C5H4N4O (C2/c): calculated and measured properties

Volume. Calculations give 9.58 Å³/atom with r²SCAN+rVV10. Experiment gives 9.99 Å³/atom (123 K, diffraction).